Computed values

compound  space group  system  theory  remark  result  measured
Ga2BSb3  P3m1, trigonal  at a pressure of 1.5 GPa  r²SCAN  doubtful  volumetric mass density 5.781 g/cm3  -
TaNbO5  Pm, monoclinic  at a pressure of 8 GPa  LDA  -  volumetric mass density 7.026 g/cm3; average nearest-neighbor distance 1.889 angstrom; smallest first-neighbour distance of tantalum 1.881 angstrom; (V − V0)/V0 -10.69 %  -
ScPb2TaO6  Amm2, orthorhombic  -  PBE  -  volumetric mass density 8.601 g/cm3; average nearest-neighbor distance 2.053 angstrom; cell parameter a 8.170 angstrom; unit-cell parameter b 5.847 angstrom; c-axis length 5.951 angstrom; mean distance between the tantalum site and the 4 closest atoms 1.932 angstrom  -
ordered Nb0.5Ta0.5Al2  Imma, orthorhombic  -  PBE  -  volumetric mass density 6.498 g/cm3; average nearest-neighbor distance 2.709 angstrom; cell parameter a 3.934 angstrom; unit-cell parameter b 3.966 angstrom; c-axis length 25.01 angstrom; mean distance between the niobium site and the 12 closest atoms 2.877 angstrom  -
YScB2N4  P2/m  -  LDA  -  volumetric mass density 4.584 g/cm3; average nearest-neighbor distance 1.836 angstrom; cell parameter a 5.573 angstrom; unit-cell parameter b 2.648 angstrom; c-axis length 5.688 angstrom; conventional-cell β 114.1 °  -
Sb2Ga2PAs3  Cm  -  PBEsol  -  volumetric mass density 5.614 g/cm3; average nearest-neighbor distance 2.507 angstrom; cell parameter a 15.37 angstrom; unit-cell parameter b 3.987 angstrom; c-axis length 6.903 angstrom; conventional-cell β 116.7 °  -
ZnCdGaSc3O8  R3m, rhombohedral  -  r²SCAN  -  volumetric mass density 5.019 g/cm3; average nearest-neighbor distance 2.039 angstrom; cell parameter a 6.257 angstrom; c-axis length 14.94 angstrom; mean distance between the scandium site and the 6 closest atoms 2.107 angstrom  -
LiBOTe  Pmm2  -  PBEsol  -  volumetric mass density 4.654 g/cm3; average nearest-neighbor distance 1.925 angstrom; cell parameter a 2.764 angstrom; unit-cell parameter b 4.159 angstrom; c-axis length 5.007 angstrom; mean distance between the oxygen site and the 2 closest atoms 1.572 angstrom  -
YSc2BN4  I4/mmm, tetragonal  -  r²SCAN  -  volumetric mass density 4.408 g/cm3; average nearest-neighbor distance 1.873 angstrom; cell parameter a 4.804 angstrom; c-axis length 8.020 angstrom; mean distance between the boron site and the 6 closest atoms 2.108 angstrom  -
Mn2SSe  R-3m  spins alternating (10-10) planes  PBE  -  volumetric mass density 5.059 g/cm3; average nearest-neighbor distance 2.576 angstrom  -
GeOSe  P213, cubic  -  PBEsol  -  volumetric mass density 6.333 g/cm3; average nearest-neighbor distance 2.177 angstrom; cell parameter a 5.602 angstrom; mean distance between the germanium site and the 3 closest atoms 2.028 angstrom  -
ordered Ge0.375Si0.625  Cm, monoclinic  -  PBEsol  -  volumetric mass density 3.546 g/cm3; average nearest-neighbor distance 2.373 angstrom; cell parameter a 12.94 angstrom; unit-cell parameter b 3.900 angstrom; c-axis length 6.754 angstrom; conventional-cell β 100.0 °  -
dicobalt silicide  P63/mmc, hexagonal  -  LDA  -  volumetric mass density 8.002 g/cm3; average nearest-neighbor distance 2.269 angstrom; cell parameter a 3.820 angstrom; c-axis length 4.793 angstrom; avg. 1NN shell distance (Co site) 2.455 angstrom  Co2Si (C37, Pnma): density 7.28 g/cm³
BaSrZrSnO6  F-43m, cubic  +3% uniaxial strain parallel to [001]  PBEsol  -  volumetric mass density 6.192 g/cm3; average nearest-neighbor distance 2.228 angstrom; smallest first-neighbour distance of zirconium 2.057 angstrom; d_max from Zr to its first coordination shell 2.124 angstrom; average transverse strain -0.623 %  -
GaAl2P3  Cmc21, orthorhombic  Cmc21 ordered phase, 33% dissimilar pairs  PBE  -  volumetric mass density 2.874 g/cm3; average nearest-neighbor distance 2.380 angstrom; cell parameter a 3.887 angstrom; unit-cell parameter b 20.17 angstrom; c-axis length 6.385 angstrom  -
ordered In0.5Ga0.5Se  I222, orthorhombic  -  PBEsol  -  volumetric mass density 5.854 g/cm3; average nearest-neighbor distance 2.664 angstrom; cell parameter a 6.471 angstrom; unit-cell parameter b 7.721 angstrom; c-axis length 7.777 angstrom; mean distance between the selenium site and the 2 closest atoms 2.530 angstrom  -
Li5Sn7  I4mm  -  PBE  -  volumetric mass density 5.252 g/cm3; average nearest-neighbor distance 2.813 angstrom; cell parameter a 9.007 angstrom; c-axis length 6.748 angstrom; avg. 1NN shell distance (Li site) 2.886 angstrom  -
Ca2PbSnO6  C2/m  -  PBE  -  volumetric mass density 6.038 g/cm3; average nearest-neighbor distance 2.150 angstrom; cell parameter a 9.996 angstrom; unit-cell parameter b 5.830 angstrom; c-axis length 5.754 angstrom; conventional-cell β 124.6 °  -
Ba3PbHf2O9  P4/mmm, tetragonal  -  PBEsol  -  volumetric mass density 8.403 g/cm3; average nearest-neighbor distance 2.256 angstrom; cell parameter a 4.196 angstrom; c-axis length 12.57 angstrom; mean distance between the lead site and the 6 closest atoms 2.121 angstrom  -
ordered CrSe0.5Te0.5  P3m1, trigonal  -  PBE  not the ground state  volumetric mass density 6.471 g/cm3; average nearest-neighbor distance 2.679 angstrom; cell parameter a 3.896 angstrom; c-axis length 6.062 angstrom; mean distance between the chromium site and the 7 closest atoms 2.724 angstrom  -
ordered Sn0.1Si0.9  R3m, rhombohedral  -  PBEsol  -  volumetric mass density 2.898 g/cm3; average nearest-neighbor distance 2.369 angstrom; cell parameter a 3.913 angstrom; c-axis length 48.16 angstrom; mean distance between the tin site and the 4 closest atoms 2.520 angstrom  -
Be2BiI  P3m1, trigonal  -  PBE+D3(BJ)  -  volumetric mass density 5.842 g/cm3; average nearest-neighbor distance 2.461 angstrom; cell parameter a 4.121 angstrom; c-axis length 6.839 angstrom; mean distance between the bismuth site and the 4 closest atoms 2.405 angstrom  -
Mg4VN4  P-43m, cubic  (110) plane strained biaxially by +1.2%  PBEsol  -  volumetric mass density 3.062 g/cm3; average nearest-neighbor distance 2.051 angstrom; smallest first-neighbour distance of nitrogen 1.992 angstrom; d_max from N to its first coordination shell 2.158 angstrom; lattice strain Δd/d0 of the (110) planes -0.807 %  -
Co2NiAl  Pmmm, orthorhombic  -  PBEsol  -  volumetric mass density 7.704 g/cm3; average nearest-neighbor distance 2.453 angstrom; cell parameter a 2.578 angstrom; c-axis length 5.074 angstrom; mean distance between the nickel site and the 12 closest atoms 2.480 angstrom  -
neodymium manganite  Pm-3m, cubic  -  PBEsol  not the ground state  volumetric mass density 7.499 g/cm3; average nearest-neighbor distance 2.056 angstrom; cell parameter a 3.797 angstrom; mean distance between the manganese site and the 6 closest atoms 1.898 angstrom  -
hafnium carbide  R3m, rhombohedral  -  PBEsol  -  volumetric mass density 10.22 g/cm3; average nearest-neighbor distance 2.151 angstrom; cell parameter a 3.581 angstrom; c-axis length 58.51 angstrom; mean distance between the hafnium site and the 4 closest atoms 2.160 angstrom  HfC (Fm-3m): density 12.2 g/cm³ (ceramic, listed as bulk density)
Mn2SnTiO6  R3  -  PBE  -  volumetric mass density 5.285 g/cm3; average nearest-neighbor distance 2.009 angstrom; cell parameter a 5.290 angstrom; c-axis length 14.49 angstrom; mean distance between the tin site and the 6 closest atoms 2.101 angstrom  -
GaYP2  P3m1, trigonal  -  PBE  -  volumetric mass density 3.505 g/cm3; average nearest-neighbor distance 2.480 angstrom; cell parameter a 4.141 angstrom; c-axis length 7.037 angstrom; mean distance between the phosphorus site and the 4 closest atoms 2.576 angstrom  -
SrAl2NbO6  P4/mmm, tetragonal  -  PBE  -  volumetric mass density 5.414 g/cm3; average nearest-neighbor distance 1.982 angstrom; cell parameter a 3.712 angstrom; c-axis length 7.355 angstrom; mean distance between the niobium site and the 12 closest atoms 2.502 angstrom  -
ditantalum nitride  I41/amd, tetragonal  -  LDA  -  volumetric mass density 16.42 g/cm3; average nearest-neighbor distance 2.124 angstrom; cell parameter a 4.341 angstrom; c-axis length 8.069 angstrom; mean distance between the tantalum site and the 3 closest atoms 2.157 angstrom  Ta2N (hexagonal): density 15.86 g/cm³
LiAu2As2  I4/mmm  -  PBE  -  volumetric mass density 8.569 g/cm3; average nearest-neighbor distance 2.721 angstrom; cell parameter a 4.441 angstrom; c-axis length 10.82 angstrom; avg. 1NN shell distance (As site) 2.447 angstrom  -
CaPtO3  Cmcm  -  PBEsol  -  volumetric mass density 8.334 g/cm3; average nearest-neighbor distance 2.073 angstrom; cell parameter a 3.140 angstrom; unit-cell parameter b 9.819 angstrom; c-axis length 7.319 angstrom; mean distance between the platinum site and the 6 closest atoms 2.030 angstrom  a = 3.126, b = 9.92, c = 7.351 Å (diffraction, on the paper's own axes)